Computed values

Experiment gives Ca5Ga2As6 (Pbam) a volume of 23.90 Å³/atom (diffraction).
Q: What does r2SCAN+rVV10 give for Ca5Ga2As6 (Pbam, orthorhombic)?
A: The volume is 23.6 Å³ per atom.

Q: What does r2SCAN give for NdCu9Sn4 (I4/mcm, tetragonal)?
A: The volume is 16.1 Å³ per atom.

Task: estimate the r2SCAN result for BiCu3Se4 (I-42m, tetragonal).
Answer: volume 23.4 Å³ per atom

Q: What does r2SCAN give for Ca2PtIrO6 (C2/m, monoclinic)?
A: The volume is 11.4 Å³ per atom.

Measurements on NiSe2 (Pa-3) find a volume of 17.67 Å³/atom (diffraction).
Q: What does r2SCAN give for marcasite-type NiSe2 (Pnnm)?
A: The volume is 18.7 Å³ per atom.

Q: What does rev-vdW-DF2 give for ScHI2 (P63/mmc, hexagonal)?
A: The volume is 23.5 Å³ per atom.

In the lab, Co23B6 (Fm-3m) shows a volume of 9.87 Å³/atom (diffraction).
Task: estimate the r2SCAN result for Cr23C6-type Co23B6.
Answer: volume 9.6 Å³ per atom

Q: What does r2SCAN give for La6MgSi2 (Immm)?
A: The volume is 32.1 Å³ per atom.

Q: What does r2SCAN+rVV10 give for SrAu3 (Pnma)?
A: The volume is 22.5 Å³ per atom.

Q: What does PBEsol give for NiCu2 (P-3m1, trigonal)?
A: The volume is 10.9 Å³ per atom.

Q: What does r2SCAN give for SrAg2GeSe4 (I222, orthorhombic)?
A: The volume is 25.8 Å³ per atom.

Task: estimate the r2SCAN result for La12Ni6Ag (Im-3, cubic).
Answer: volume 27.5 Å³ per atom

Task: estimate the HSE06 result for Ca3Al3N5 (P-1, triclinic).
Answer: volume 13.2 Å³ per atom

Task: estimate the r2SCAN+rVV10 result for CaMg8Ga4 (I4/mmm, tetragonal).
Answer: volume 20.7 Å³ per atom

Task: estimate the HSE06 result for LaYTe3 (Fddd, orthorhombic).
Answer: volume 37.9 Å³ per atom

Task: estimate the r2SCAN result for Y2AsS (R-3m).
Answer: volume 22.9 Å³ per atom

Task: estimate the r2SCAN result for Co3AlSi5 (Imm2).
Answer: volume 12.9 Å³ per atom

Task: estimate the HSE06 result for LiCaAs (Pnma, orthorhombic).
Answer: volume 20.5 Å³ per atom

Q: What does r2SCAN+rVV10 give for Al4GeTe4 (I-4, tetragonal)?
A: The volume is 29.2 Å³ per atom.

Q: What does r2SCAN give for Ti4NiBi2 (I4/mcm)?
A: The volume is 19.4 Å³ per atom.

Task: estimate the r2SCAN+rVV10 result for Pb23TiSn8Te32 (Cm, monoclinic).
Answer: volume 33.5 Å³ per atom

Q: What does r2SCAN give for Zr18N (P-3m1, trigonal) (treated as non-magnetic)?
A: The volume is 22.5 Å³ per atom.

Q: What does HSE06 give for Sm3TmO6 (Ia-3, cubic)?
A: The volume is 15.7 Å³ per atom.

Q: What does r2SCAN+rVV10 give for AuCu3-type YSn3 (Pm-3m)?
A: The volume is 25.5 Å³ per atom.

Task: estimate the r2SCAN result for NbNiGe (Pnma, orthorhombic).
Answer: volume 14.1 Å³ per atom

Task: estimate the r2SCAN result for ZnCoFe4O8 (R3m, rhombohedral).
Answer: volume 10.5 Å³ per atom

Q: What does r2SCAN give for Mg5TeSe4 (I-4, tetragonal)?
A: The volume is 27.5 Å³ per atom.

Q: What does r2SCAN give for NdIrIn2 (Cmcm, orthorhombic)?
A: The volume is 22.8 Å³ per atom.

Measurements on NbB (Cmcm) find a volume of 11.39 Å³/atom (diffraction).
Q: What does r2SCAN give for NbB (Fm-3m, cubic)?
A: The volume is 12.2 Å³ per atom.

Task: estimate the r2SCAN result for Ho2Ni2Pb (Cmmm, orthorhombic).
Answer: volume 20.3 Å³ per atom

Task: estimate the r2SCAN+rVV10 result for Cu2CdSn3S8 (R-3m, rhombohedral).
Answer: volume 21.4 Å³ per atom

As measured, CdGeO3 (C2/c) has a volume of 12.98 Å³/atom (diffraction).
Task: estimate the r2SCAN result for CdGeO3 ilmenite (R-3, rhombohedral).
Answer: volume 11.3 Å³ per atom